crystal	space group	case	functional	volume [Å³ per atom]	experiment
In2GaP3	I-4m2	-0.75% biaxial strain in the (001) plane	vdW-DF2	26.7	-
Rb2InLaI6	R3	at 1 GPa	HSE06	47.6	-
AgZn2I5	P1	-	PET-OMat-S (machine-learned potential)	43.8	-
Cs2PoI6	I4/m	+3% biaxial strain in the (001) plane	BLYP+D3	51.6	unstrained Cs2PoI6 (Fm-3m): volume 45.52 Å³/atom (diffraction)
ordered PbSe0.2Te0.8	R3m	-	r2SCAN+rVV10	42.5	-
ordered Rb0.5Na0.5TlSi	P4mm	-	BEEF-vdW	31.7	-
α-TiPt	-	+1% biaxial strain in the (001) plane	HSE06	15.5	unstrained TiPt (Pm-3m): volume 16.26 Å³/atom (diffraction)
rock-salt InN	Fm-3m	+0.5% uniaxial strain along [111]	GFN1-xTB (tight binding)	14.4	unstrained InN (P63mc): volume 15.39 Å³/atom (diffraction)
ordered Mg0.5Cd0.5SiSb1.5As0.5	P1	-	HSE06	28.4	-
Ba2Sr2P2O	I4/mmm	-	HSE06	28.3	-
Re2N	P63/mmc	-	HSEsol	11.1	-
In5NAs4	R3m	-	r2SCAN+rVV10	25.4	-
YAuSi	P63mc	-	AM05	19.9	volume 20.03 Å³/atom (diffraction)
NaLiO	F-43m	-	PBEsol	11.4	-
ZrCu2In	Fm-3m	at 8 GPa	PBEsol	15.1	ZrCu2In (Fm-3m) at ambient pressure: volume 16.15 Å³/atom (diffraction)
ordered ZnSe0.6S0.2Te0.2	Cm	+2% biaxial strain in the (001) plane	CHGNet 0.3.0 (machine-learned potential)	24.4	-